crystal	symmetry	system	functional	remark	result	experimental value
Ag2 Ba1 S4 Sn1	No. 23	-	PBEsol	-	V/N 24 Å3/atom	volume 24.78 Å³/atom (diffraction)
C1 Hf1 N1 Zr1	No. 160	molybdenum dopant on a hafnium site, 1 in 7	vdW-DF-cx	doubtful: it includes the strain energy of another functional's geometry	ΔE_sub 2.5 eV	-